Computed values

1. epsilon-dititanium nitride: r²SCAN volume per atom 12.3 A^3/atom; vs expt.: volume 12.37 Å³/atom (diffraction)
2. VNbTi2O8 [Cmm2], under an applied pressure of 12 GPa: GGA-PBEsol lattice parameter along the a axis 6.420 Å, cell parameter along the b axis 6.441 Å, c-axis length 5.851 Å, density 5.046 g/cm^3, average nearest-neighbor distance 1.926 Å, minimum first-shell distance around Nb 1.952 Å
3. Pb4InAl3Na8 [P-6m2]: GGA-PBEsol density of states N(E) averaged over approximately EF ± 0.4 eV 0.448 states/eV per atom
4. In2PI [P-6m2], under an applied pressure of 1 GPa: rev-vdW-DF2 ΔV/V -6.327 %
5. MoW [Ama2], uniaxial [010] strain of +2.4%: r²SCAN volume per atom 16.2 A^3/atom
6. GaAlCu2S4 [I-4]: GGA-PBEsol (remark: doubtful) calculated lowest direct bandgap 1.157 eV
7. AlGa3AsSb3 [P3m1], (10-10) biaxial strain, ε = -1%: MACE-MPA-0 (machine-learned potential) volume per atom 28.0 A^3/atom
8. WZn4O7 [F-43m]: GGA-PBEsol wavenumber of the lowest-lying optical phonon at the Brillouin zone centre (negative if imaginary) 66.83 cm⁻¹
9. InScN2 [R-3m], (0001) biaxial strain, ε = -1%: MACE-MPA-0 (machine-learned potential) (remark: without LO-TO splitting) highest-frequency Γ mode without LO–TO splitting 564 cm⁻¹
10. Ta2LiAgO6 [Cmmm], under an applied pressure of 2 GPa: CHGNet 0.3.0 (machine-learned potential) volume per atom 12.0 A^3/atom
11. HfGeSi [C2/c]: PET-OMat-S (machine-learned potential) (remark: without LO-TO splitting) highest-frequency Γ mode without LO–TO splitting 320 cm⁻¹
12. Li2CsCl3 [Cmcm]: PET-MAD-S 1.6 (machine-learned potential) Voigt–Reuss–Hill shear modulus 7.00 GPa, VRH-averaged elastic modulus E 17.63 GPa, ν_VRH 0.260, polycrystalline longitudinal sound velocity 2.881 km s⁻¹, aggregate shear-wave velocity VS 1.641 km s⁻¹, elastic Debye temperature θD 181.1 K
13. Al3NiCoIr [P4mm]: GGA-PBEsol density of states N(E) averaged over approximately EF ± 0.2 eV 0.408 states/eV per atom, spin polarization around the Fermi energy 19.21 %, largest atomic spin magnetic moment 0.460 μ_B, ħω_p (directional average) 4.654 eV, intraband plasma energy for polarisation parallel to the basal plane 4.866 eV, directionally averaged resistivity–mean free path product 12.70 10⁻¹⁶ Ω m²
14. nickel oxide, sheet: GGA-PBEsol density of states N(E) averaged over approximately EF ± 0.4 eV 0.885 states/eV per atom, spin polarization around the Fermi energy -40.98 %, average in-plane Young's modulus Y2D 102.2 N/m, largest atomic spin magnetic moment 0.851 μ_B
15. coesite (silica), (001) biaxial strain, ε = +2.25%: GGA-PBEsol energy relative to the unstrained structure 6.515 meV atom⁻¹, avg. in-plane stress (+ = tension) 4.314 GPa
16. 2H-aluminum phosphide, uniaxial [1-100] strain of +2%: PBE0 calculated lowest direct bandgap 3.735 eV; vs expt.: unstrained AlP (cubic, F-43m): smallest direct gap 3.6 eV (4.2 K, at Γ point)
17. Ti3HfO8 [Cm]: r²SCAN calculated bandgap energy 2.47 eV
18. zinc-blende ZnS [F-43m], +2% uniaxial strain along [111], other dimensions held: HSE06@PBE calculated lowest direct bandgap 3.249 eV; vs expt.: unstrained ZnS (zincblende, F-43m): band gap 3.68 eV (300 K)
19. lutetium nickel borocarbide [I4/mmm]: GGA-PBEsol ħω_p (directional average) 4.688 eV, intraband plasma energy for polarisation parallel to the basal plane 4.767 eV, bare c-axis plasma frequency ωp,c 4.527 eV, directionally averaged resistivity–mean free path product 9.677 10⁻¹⁶ Ω m², in-plane ρ0 × λ (⊥ c) 9.526 10⁻¹⁶ Ω m², ρ0λ along c 9.994 10⁻¹⁶ Ω m²; vs expt.: plasma energy 4 eV (quoted from Bommeli et al. 1997), plasma energy 3.3 eV (in the basal plane, at room temperature, by infrared reflectance, on a single crystal), plasma energy 4 eV (single crystal)
20. AlGaAs2 [P3m1], P3m1 site ordering, fraction of unlike pairs = 17%: GGA-PBEsol formation energy per atom -0.36 eV atom⁻¹
21. Al2Cd4AgIr [R3m]: GGA-PBEsol volume per atom 19.3 A^3/atom
22. V4CsO8 [Cm]: r²SCAN largest atomic spin magnetic moment 1.700 μ_B
23. MoWO6 [Pmm2], (001) biaxial strain, ε = +2.4%: GGA-PBE lattice parameter along the a axis 3.882 Å, cell parameter along the b axis 7.715 Å, c-axis length 3.955 Å, density 5.269 g/cm^3, average nearest-neighbor distance 1.850 Å, minimum first-shell distance around W 1.782 Å
24. half-Heusler PtScSb: WC calculated bandgap energy 0.73 eV